DFT results

| compound | space group | case | functional | remark | result | expt. |
|---|---|---|---|---|---|---|
| AlCrS3 | Pnma | at 300 K | r²SCAN | - | median v_g of heat-carrying phonons along the direction of lowest κ 2.4 km/s; median lifetime of the phonons responsible for heat conduction along the hardest heat-flow direction 86 ps | - |
| SrGeF6 | Fm-3m | holes in the valence band | r2SCAN + SOC | The holes are so heavy that they may hop rather than move in bands, which the calculation assumes | Seebeck coefficient S at T = 900 K and doping concentration 1e+18 cm⁻³ 918 μV/K; Seebeck coefficient S at T = 900 K and doping concentration 1e+19 cm⁻³ 720 μV/K; Seebeck coefficient S at T = 900 K and doping concentration 1e+20 cm⁻³ 521 μV/K; Seebeck coefficient S at T = 900 K and doping concentration 1e+21 cm⁻³ 322 μV/K | - |
| AgScW2O8 | C2/c | - | r²SCAN | without LO-TO splitting | maximum zone-center phonon frequency (no LO-TO splitting) 908 cm⁻¹ | - |
| Nd3Au3Bi4 | I-43d | at 600 K | r2SCAN+rVV10 | - | κ_ph 0.77 W/mK; isotopically pure lattice thermal conductivity 0.79 W/mK; lattice contribution to the thermal conductivity with 100 nm grains 0.60 W/mK; lattice contribution to the thermal diffusivity 0.50 mm²/s; volumetric heat capacity at constant volume 1.55 MJ/(m³ K); C_v-weighted anharmonic phonon linewidth as % of frequency 3.3 | - |
| SD-Li2PO2N | - | holes in the valence band | r2SCAN + SOC | The holes are so heavy that they may hop rather than move in bands, which the calculation assumes | peak relaxation-time-normalized power factor at 300 K 14 ×10¹⁰ W/(m K² s); peak relaxation-time-normalized power factor at 600 K 18 ×10¹⁰ W/(m K² s); peak relaxation-time-normalized power factor at 900 K 19 ×10¹⁰ W/(m K² s) | - |
| Mg2HgSe3 | Cc | - | r2SCAN+rVV10 | - | mean on-site force constant Φ_ii of Mg 99 N/m; mean on-site force constant Φ_ii of Hg 69 N/m; mean on-site force constant Φ_ii of Se 113 N/m | - |
| CoGa3 | P42/mnm | - | r²SCAN | - | a-axis CTE at 300 K 10.8 ppm/°C; thermal expansion coefficient along the b axis at 300 K 10.8 ppm/°C; linear thermal expansion coefficient along the c axis at 300 K 7.6 ppm/°C | - |
| α-FeP4 | P21/c | at 300 K | r²SCAN | - | ω at 50% κ_ph accumulation (100 nm grains) 162 cm⁻¹; ω at 90% κ_ph accumulation (100 nm grains) 268 cm⁻¹ | - |
| Ba2YCoO5 | P21/c | - | r2SCAN+U and HSE06 | - | ε_inf 4.00; ε_ionic 16.9; refr. index 2.00; linear birefringence 0.083; reflectance in the transparent region below the gap 0.111; optical polarizability 17.8 Å³ per formula unit | - |
| double perovskite Sr2CeIrO6 | - | - | r²SCAN | - | enthalpy of formation -2.64 eV atom⁻¹ | - |
| Li2VO2(PO4) | Pna21 | at 300 K | r²SCAN | - | phonon frequency below which 50% of the heat is carried 70 cm⁻¹; phonon frequency below which 90% of the heat is carried 150 cm⁻¹ | - |
| TeSe2 | R-3m | electrons in the conduction band | r2SCAN + SOC | The undoped crystal's own electrons and holes change the coefficient by 10 μV/K or more up to 10¹⁸ per cm³ at 300 K, up to 10¹⁹ at 600 K and up to 10¹⁹ at 900 K, and the second set's often at heavier doping and lower temperature too. Those values hang on the gap, and on giving electrons and holes the same relaxation time. r2SCAN usually makes a gap too narrow. HSE06 gives these bands a gap of 0.25 eV | Seebeck coefficient S at T = 900 K and doping concentration 1e+18 cm⁻³ -6 μV/K; Seebeck coefficient S at T = 900 K and doping concentration 1e+19 cm⁻³ -42 μV/K; Seebeck coefficient S at T = 900 K and doping concentration 1e+20 cm⁻³ -140 μV/K | - |
| Sc4Bi3Se | Cmmm | - | PBEsol + SOC | - | intrinsic resistivity at 300 K 36.0 μΩ-cm | - |
| In2S3 | Fddd | - | r²SCAN | without LO-TO splitting | maximum zone-center phonon frequency (no LO-TO splitting) 308 cm⁻¹ | In2S3 (tetragonal defect spinel, I41/amd): highest zone-centre phonon 367 cm⁻¹ (Raman scattering) |
| KTbGeS4 | P21 | holes in the valence band | r2SCAN + SOC | - | peak relaxation-time-normalized power factor at 300 K 10 ×10¹⁰ W/(m K² s); peak relaxation-time-normalized power factor at 600 K 17 ×10¹⁰ W/(m K² s); peak relaxation-time-normalized power factor at 900 K 23 ×10¹⁰ W/(m K² s) | - |
| Ge7Si25 | P1 | holes in the valence band | HSE06 + SOC | - | peak relaxation-time-normalized power factor at 300 K 13 ×10¹⁰ W/(m K² s); peak relaxation-time-normalized power factor at 600 K 37 ×10¹⁰ W/(m K² s); peak relaxation-time-normalized power factor at 900 K 63 ×10¹⁰ W/(m K² s) | - |